[DFT-PBEsol] As1 Ca3 N1 (Pnma, #62): mean atomic volume = 21 Å³ per atom; vs experiment: volume 21.59 Å³/atom (diffraction)
[PBE+D3(BJ)] S2 Sb2 Te1 (I4/mmm, #139), at 6 GPa: mean atomic volume = 23 Å³ per atom
[DFT-PBEsol] B1 Ba1 Cu1 La1 O5 (P4bm, #100), +1.5% shear strain between [001] and [100]: calculated VBM–CBM gap = 0.0 eV
[EAM (force field)] Al1 Co1 (R3̄m, #166) (remark: doubtful: it relaxed to a cell whose proportions differ from the given one's by over 8%): lowest optical-branch frequency at the BZ center (negative for an imaginary mode) = 136.3 cm⁻¹